DFT results

Task: estimate the revPBE result for NiS in Fm-3m (under biaxial strain of +0.5% in the (001) plane).
Answer: average volume per atom 13.5 Å³ per atom
As measured, unstrained NiS (R3m) has a volume of 14.02 Å³/atom (diffraction).

Task: estimate the LDA result for SrIn2As2 in P63/mmc.
Answer: average volume per atom 27.3 Å³ per atom